First-principles data

Within vdW-DF3-opt2, AgBiCl6Cs2 double perovskite (Fm-3m) is found to have an E_f of -1.53 eV per atom.
Within optB88-vdW, Ba4O10Ru3 (Cmce) is found to have a bulk modulus of 107 GPa. Experimentally, Ba4O10Ru3 (Cmce) has a bulk modulus of 113.3 GPa (X-ray diffraction to 5.4 GPa).
rock-salt EuTe (Fm-3m) was studied in B3LYP, where its ω_max(Γ) with LO-TO splitting equals 135 1/cm and its zone-center LO phonon frequency equals 135 1/cm. In the lab, EuTe (phase not stated) shows a zone-centre LO phonon of 145 cm⁻¹ (1.8 K, resonant Raman scattering).
Cu3SbSe4 (I-42m) was studied in vdW-DF2, where its G (polycrystalline average) equals 15.6 GPa, its Young's modulus of a randomly oriented polycrystal equals 42.0 GPa, its ν_iso equals 0.348, its elastic tensor component C11 equals 60.3 GPa, its elastic tensor component C12 equals 39.2 GPa and its elastic tensor component C13 equals 38.9 GPa. Experimentally, Cu3SbSe4 (I-42m) has a shear modulus of 19 GPa (298 K), a Young's modulus of 53 GPa (298 K) and a Poisson's ratio of 0.3 (polycrystal, 96.6% dense, 295 K, from measured sound velocities).
Tl-2212 (Ba2CaCu2O8Tl2) was studied in PBEsol, where its unit cell dimension a equals 3.814 Å and its c equals 29.788 Å. As measured, it has a = 3.855 Å (Tl-2212, single crystal, self-flux grown, nominal oxygen content).
hexagonal Ni2P was studied in revTPSS, where its E_f equals -0.51 eV per atom. Experiment gives Ni2P (P-62m) a formation enthalpy of -44 kcal/mol (298 K).
beryllonite (NaBePO4) (P21/c) was studied in PBE+D3, where its E_f equals -2.49 eV per atom.
rock-salt BaS (Fm-3m) was studied in r²SCAN0, where its unit cell dimension a equals 6.410 Å. In experiments on BaS (Fm-3m), a = 6.388 Å (cubic, 298 K).
Within r²SCAN0, NaCl-type SmTe (4f electrons in the valence) is found to have a computed electronic band gap of 1.29 eV. As measured, it has a band gap of 0.63 eV (cubic, 4f-5d transition).
PS4Tl3 (Pnma) was studied in LDA, where its unit cell dimension a equals 8.550 Å, its lattice parameter b equals 10.396 Å and its c equals 8.796 Å. Measurements on it find a = 8.733, b = 10.849, c = 8.959 Å (diffraction, on the paper's own axes).
Within OFR2, bixbyite-type S3Tm2 is found to have an E_f of -2.23 eV per atom.
Within RPBE, CaC2-type BaO2 is found to have a unit cell dimension a of 3.877 Å and a c of 7.133 Å. Experiment gives it a = 3.802, c = 6.779 Å (diffraction).
eulytine (Bi4O12Si3) was studied in r2SCAN, where its volume equals 14.4 Å^3/atom. Measurements on it find a volume of 14.32 Å³/atom (diffraction).
O6SrTa2 (Pnma) (on the r2SCAN structure) was studied in r²SCAN0, where its computed smallest direct band-gap energy Eg,dir equals 5.95 eV. As measured, it has a band gap of 4.4 eV (orthorhombic).
Within PBE, Sn3Y5 (P63/mcm) is found to have a volume of 28.7 Å^3/atom. As measured, it has a volume of 28.03 Å³/atom (diffraction).
Within r2SCAN, B2 ScRh (Pm-3m) is found to have a cohesive energy per atom of 5.81 eV per atom.
AlB2-type MnB2 (P6/mmm) was studied in PBE+D3, where its compressional wave velocity vp equals 9.33 km s⁻¹, its speed of sound (shear) equals 5.65 km s⁻¹ and its characteristic Debye temperature Θ equals 943 K. Experiment gives it a Debye temperature of 632 K (calorimetric, low-temperature specific heat).
c-Si was studied in r²SCAN+rVV10, where its bulk modulus equals 98 GPa. Experiment gives it a bulk modulus of 99 GPa (experimental reference value).
CsCu2I3 (Cmcm) (on the r2SCAN+rVV10 structure) was studied in PBE0, where its computed electronic band gap equals 3.92 eV.
Within BLYP, FeSi-type GaPd is found to have a volume of 16.6 Å^3/atom. Experimentally, it has a volume of 14.68 Å³/atom (295 K, diffraction).
B2 AgMg (Pm-3m) was studied in RPBE, where its elastic tensor component C33 equals 72.5 GPa, its elastic tensor component C44 equals 44.4 GPa and its elastic tensor component C66 equals 44.4 GPa. As measured, AgMg (Pm-3m) has a C44 of 48 GPa (B2, single crystal, 298 K).
Within vdW-DF2, MnP-type GePd (Pnma) is found to have a unit cell dimension a of 6.108 Å, a lattice parameter b of 3.740 Å and a c of 6.595 Å. As measured, GePd (Pnma) has a = 5.782, b = 3.481, c = 6.259 Å (diffraction, on the paper's own axes).
Ag2Nb(S2)(P2S6) (Pnma) was studied in B3LYP, where its computed smallest direct band-gap energy Eg,dir equals 3.15 eV.
Within PBE+D3, hcp Dy (P63/mmc) is found to have a compressional wave velocity vp of 2.93 km s⁻¹, a speed of sound (shear) of 1.72 km s⁻¹ and a characteristic Debye temperature Θ of 182 K. Experimentally, Dy (P63/mmc) has a longitudinal speed of sound of 2.96 km/s (298 K), a transverse speed of sound of 1.78 km/s and a Debye temperature of 183 K (compiled low-temperature limit).
Within HSE06, rock-salt PbTe (Fm-3m) (on the r2SCAN+rVV10 structure) (remark: on the structure from r²SCAN+rVV10) is found to have a high-frequency dielectric constant ε∞ of 22.1. In experiments on it, the electronic permittivity is 32.8.
Within vdW-DF-cx, under hydrostatic pressure, geikielite (MgTiO3) (R-3) is found to have a bulk modulus of 167 GPa. When it is measured, the bulk modulus is 161 GPa (single crystal, high-pressure single-crystal X-ray diffraction).
tephroite (Mn2O4Si) was studied in B3LYP, where its computed smallest direct band-gap energy Eg,dir equals 4.02 eV.
Within LDA, rock-salt FNa is found to have an elastic tensor component C33 of 134 GPa, an elastic tensor component C44 of 29.1 GPa and an elastic tensor component C66 of 29.1 GPa. In the lab, it shows a C44 of 28.1 GPa (cubic, single crystal, 298 K).
Within G0W0 from r²SCAN, plus r²SCAN's shift by spin-orbit coupling, MoO7SeZn2 (P21) (on the r2SCAN structure) is found to have a computed electronic band gap of 6.25 eV.
AlRe2 (I4/mmm) was studied in vdW-DF2, where its E_f equals -0.25 eV per atom.
hexagonal B2Ti was studied in HSE06+D3, where its elastic tensor component C33 equals 531 GPa, its elastic tensor component C44 equals 312 GPa and its elastic tensor component C66 equals 344 GPa. In experiments on it, the C33 is 440 GPa (single crystal), the C44 is 250 GPa (single crystal) and the C66 is 302.7 GPa (resonant ultrasound spectroscopy).
Within revTPSS, In (I4/mmm) is found to have a bulk modulus of 47 GPa. When In (I4/mmm) is measured, the bulk modulus is 39.1 GPa (piston-cylinder compression).